How well do first-principles methods describe (NH4)2PaF7 (P21/c)?

Volume: calculated: r²SCAN+rVV10 8.98 Å³/atom | expt.: 9.22 Å³/atom (100 K, diffraction)